According to PBEsol+SOC, A-Gd2O3 has a largest spin moment on one atom of 6.736 μB and a largest orbital moment on one atom, in size of 0.016 μB.
According to BEEF-vdW, Al replacing Ga in Ni2GaGeO6 in R3, no. 146 (1 in 4) (remark: doubtful: it includes the strain energy of another functional's geometry) has a substitution energy of -2.98 eV.
According to hybrid DFT (HSE06), Cu substituting for Ag in AgAuS2 in P-1 (1 in 9) has a calculated widest gap near the Fermi level of 0.638 eV and a calculated gap between filled and empty levels of 0.638 eV.
At the hybrid DFT (HSE06) level, Fe replacing vanadium (8-fold site) in V3Ag2 in I4/mmm, no. 139 (1 in 15) shows a density of states within about 0.4 eV of the Fermi level of 0.580 states/eV per atom.
According to DFT (r2SCAN), a neutral Ni antisite on the Al site (12-fold site) in G-phase Ti6Ni7Al16 (29-atom cell) has a density of states within about 0.4 eV of the Fermi level of 0.430 states/eV per atom.
At the DFT (r2SCAN) level, P replacing In in wolframite-type InVO4 (1 in 4) shows a substitution energy of -0.87 eV.
According to hybrid DFT (HSE06), a (110) slab of NbAu4Ag in P4/mmm, no. 123 (6.1 Å film) has a calculated band gap of 0.00 eV.
According to DFT (r2SCAN), B replacing Hg in zinc-blende HgSe (12.5% B) has a mean distance from the doped site to its 4 nearest neighbours of 2.090 Å and a change in volume per atom of -6.731 %.
At the DFT-PBEsol level, LaPdGe2 in Cmcm, no. 63 shows a bulk modulus of 101 GPa.
At the DFT (r2SCAN) level, the (110) surface of CaScHf2N4 in Imma (11.4 Å film) shows a work function of 1.88 eV.
At the B1WC level, Al5GaAsP5 in R3, no. 146 shows a calculated band gap of 2.59 eV.
According to DFT (r2SCAN), CoNi in P-3m1 has a volume of 10.6 Å³/atom.
According to DFT-PBEsol, MnCrIr6 in P-6m2, no. 187 has a magnetic moment of 0.27 μB/atom.
At the DFT (LDA) level, UAg2Tl2Se4 in C2/m shows a density of states within about 0.2 eV of the Fermi level of 1.111 states/eV per atom, a spin polarisation near the Fermi level of 99.10 % and a largest spin moment on one atom of 1.875 μB.
At the r²SCAN+rVV10 level, Sn substituting for In (site 1 of 7) in In7As2Sb5 in P1 (1 in 14) shows a calculated gap between filled and empty levels of 0.000 eV.
At the HSE12 level, a nanosheet of SnTiNb2S8 in Cm, no. 8 (1 layer) shows a density of states within about 0.2 eV of the Fermi level of 0.213 states/eV per atom.
At the DFT (r2SCAN) level, Cd6SSe4Te in Cm, no. 8 shows a calculated widest gap near the Fermi level of 0.875 eV and a calculated gap between filled and empty levels of 0.875 eV.
According to WC, MgP2 in Pna21, no. 33 has a calculated band gap of 1.21 eV.
At the r²SCANh level, Co replacing Ti in Ruddlesden-Popper Sr2TiO4 in I4/mmm, no. 139 (1 in 5) (remark: doubtful: the run may have ended in a false, metastable or unconverged electronic or spin state) shows a calculated widest gap near the Fermi level of 2.053 eV, a calculated gap between filled and empty levels of 0.000 eV and a largest spin moment on one atom of 0.723 μB. Measurements on undoped Sr2TiO4 (I4/mmm) find a band gap of 3.25 eV (powder, photoelectrochemical photocurrent spectrum).
At the DFT-PBEsol level, ZnCdSe4 in P21/c, no. 14 (remark: doubtful) shows a mean electronic relative permittivity of 13.30 and a long-wavelength refractive index (mean over directions) of 3.648.
According to r²SCAN+D3(BJ)-ATM, P substituting for Te (next to 2 Ac, 3 Na and 1 Sb) in Na2AcSbTe4 in P2/m (1 in 16) has a calculated gap between filled and empty levels of 0.000 eV.
At the DFT-PBEsol level, a neutral S-on-Sn antisite in HfSnS2Te2 in Imma (24-atom cell) shows a density of states within about 0.4 eV of the Fermi level of 0.309 states/eV per atom.
At the r²SCAN+rVV10 level, Cr replacing Mn in pyrochlore Sc2Mn2O7 (1 in 8) shows a net spin moment of the cell of 23 μB and a largest spin moment on one atom of 2.674 μB.
According to hybrid DFT (HSE06), Al3InO6 in C2/m, no. 12 has a density of 4.956 g/cm³, a mean distance to the nearest neighbour of 1.867 Å, a lattice constant a of 21.66 Å, a lattice constant b of 2.994 Å, a lattice constant c of 6.134 Å and a β of the conventional cell of 100.6 °.
At the hybrid DFT (HSE06) level, a (100) slab of BaGa2Ge2 in I4/mmm, no. 139 (4.5 Å film) shows a density of states within about 0.2 eV of the Fermi level of 0.193 states/eV per atom.
At the r²SCAN+rVV10 level, a (10-10) slab of BaRh2Sb in R-3m, no. 166 (6.5 Å film) shows a surface energy of 1.43 J/m2.
According to BEEF-vdW, Ti2Si3 in Fmmm has a density of states within about 0.4 eV of the Fermi level of 0.372 states/eV per atom.
According to hybrid DFT (HSE06), a (110) slab of Mg4ZrZn5 in P4/mmm, no. 123 (4.5 Å film) (remark: doubtful) has a density of states within about 0.2 eV of the Fermi level of 0.420 states/eV per atom.
At the DFT (r2SCAN) level, Cr2Rh3 in I4/mmm shows a density of states within about 0.2 eV of the Fermi level of 0.905 states/eV per atom.
At the hybrid DFT (HSE06) level, Pt4Cu3Sn in I4/mmm, no. 139 shows a density of states within about 0.4 eV of the Fermi level of 0.256 states/eV per atom.
At the HISS level, a (100) slab of Rb2PdH4 in P42/mnm, no. 136 (5.8 Å film) (remark: doubtful: it includes the strain energy of another functional's geometry) shows a surface energy of 0.19 J/m2.
At the DFT (r2SCAN) level, a neutral vacancy on the Ag sublattice in IrAgCu2Al4 in P3m1, no. 156 (32-atom cell) shows a density of states within about 0.4 eV of the Fermi level of 0.238 states/eV per atom.